Calculated properties

compound  symmetry  system  method  mean atomic volume [Å³ per atom]  experiment
Cu-Zn-Al compound Cu5Zn4Al  P4/mmm  -  DFT (PBEsol)  12.4  -
barium calcium silver arsenide (BaCaAg2As2)  P-3m1  +0.75% uniaxial strain along [11-20]  BEEF-vdW  26.1  -
LiAgSiSSe2  P21  -  DFT (PBEsol)  21.9  -
titanium tantalum antimonide (Ti5TaSb2)  P-4m2  -2% uniaxial strain along [001]  DFT (r2SCAN)  17.6  -
ZrNi2Sb  P63/mmc  -  DFT (r2SCAN)  15.8  -
zirconium carbide (Zr4C)  Pm-3m  -  DFT (r2SCAN)  19.8  -
chromium monosilicide (CrSi)  P21/c  -3% uniaxial strain along [100]  DFT (r2SCAN)  11.6  unstrained CrSi (P213): volume 12.33 Å³/atom (diffraction)
Pd2GeSi  P21  -  DFT (r2SCAN)  15.6  -
rock-salt hafnium nitride  Fm-3m  -1.2% uniaxial strain along [111]  hybrid DFT (HSE06)  11.5  unstrained HfN (Fm-3m): volume 11.53 Å³/atom (diffraction)
BaSrGa6AlIn  Imm2  +1% biaxial strain in the (010) plane  DFT (PBEsol)  22.8  -
cadmium indate (CdIn2O4)  P-42m  -  hybrid DFT (HSE06)  17.6  CdIn2O4 (Fd-3m): volume 13.75 Å³/atom (diffraction)
titanium aluminum tantalum oxide (TiAlTa2O8)  I-4  -  DFT (r2SCAN)  10.0  -
In3Al2B3P8  P222  -  DFT (r2SCAN)  18.5  -
LuSc2ZnN  P4/mmm  -  PBEsol+U+D3(BJ)  16.8  -
HfZrTi2S4Se4  C2/m  -  PET-MAD-S 1.6+D3(BJ) (machine-learned potential)  22.1  -
Al3B4N6As  R3m  +1.6% biaxial strain in the (0001) plane  MS-PBEl  9.3  -